First-principles data

| crystal | symmetry | case | method | calculated smallest direct gap [eV] | expt. |
|---|---|---|---|---|---|
| GaInN2 | I-42d | - | DFT-PBEsol | 0.420 | In0.5Ga0.5N (alloy, wurtzite, P63mc): band gap 1.75 eV (film, 295 K, optical absorption) |
| BN | F-43m | -2% biaxial strain in the (111) plane | RPBE | 8.446 | BN (hexagonal (h-BN), P63/mmc): smallest direct gap 6.4 eV (film, 300 K, photocurrent spectroscopy) |
| rock salt MgO | - | -2.4% biaxial strain parallel to (111) | LAK | 6.284 | unstrained MgO (magnesia, Fm-3m): band gap 7.8 eV |
| alpha-LiMgN | F-43m, cubic | - | GW (G0W0 from PBE) | 3.662 | LiMgN (alloy, Fm-3m): band gap 3.3 eV |
| matlockite-type BaFCl | P4/nmm | - | PBE0@PBE | 7.612 | - |
| AlB2N2P | I-4m2, tetragonal | +1.2% biaxial strain parallel to (001) | DFT (r2SCAN) | 1.514 | - |
| zinc blende BP | F-43m, cubic | at p = 5 GPa | GW (G0W0 from PBE) | 4.328 | BP (F-43m): smallest direct gap 4.25 eV (film, photo- and electroreflectance) |
| YAlN2 | P3m1, trigonal | - | HSE06@PBE | 3.595 | - |
| ceria (CeO2) | - | +0.75% biaxial strain parallel to (001) | HSEsol | 3.586 | unstrained CeO2 (cubic fluorite, Fm-3m): smallest direct gap 3.27 eV (powder, UV-vis absorption) |
| 2H-MoSSe | P63mc, hexagonal | +2% biaxial strain parallel to (0001) | HSE06@PBE | 1.800 | - |
| icosahedral boron arsenide (B6As) | - | - | PBEsol+D3(BJ) | 2.673 | B6As (R-3m): smallest direct gap 3.46 eV (film, room-temperature spectroscopic ellipsometry) |
| CsK2Bi | Fm-3m | on the lattice of CsK2Sb | DFT (LDA) | 0.433 | - |